DFT-PBE run on Cd2STe [P4/mmm] finished: density of states within about 0.2 eV of the Fermi energy = 0.221 states/eV per atom, average Fermi velocity = 4.937 10⁵ m/s
HSE06@PBE run on BaO6SrZr2 [#123] finished: computed band gap E_g = 5.13 eV
DFT (r2SCAN) run on iron platinum [#221] (remark: not the ground state) finished: density of states within about 0.2 eV of the Fermi energy = 1.053 states/eV per atom, average Fermi velocity = 3.724 10⁵ m/s, spin polarization ratio near the Fermi energy = -74.82 %, largest atomic spin magnetic moment = 3.186 μ_B [expt.: FePt (P4/mmm): ordered moment = 2.8 μB (for Fe)]
DFT-PBE run on Hf2Zr3C5 [R-3m] finished: average volume per atom = 12.9 Å^3/atom
DFT (r2SCAN) run on BaSnF6 [R-3], +1.5% biaxial strain in the (0001) plane, other dimensions held finished: mean nearest-neighbor separation = 2.089 angstrom, d_min(Ba–first shell) = 2.824 angstrom, longest Ba–neighbour distance in the first coordination sphere = 2.916 angstrom
DFT-PBEsol run on Ga2AlAs3 [Imm2], -2% biaxial strain in the (001) plane finished: average in-plane stress (tensile positive) = -2.408 GPa
SCAN run on Se4SnZr [#65] finished: density of states within about 0.2 eV of the Fermi energy = 0.150 states/eV per atom
DFT-PBE run on Ge2Sc2Te5 [#164] (remark: doubtful: it includes the strain energy of another functional's geometry) finished: E_f = -0.67 eV atom⁻¹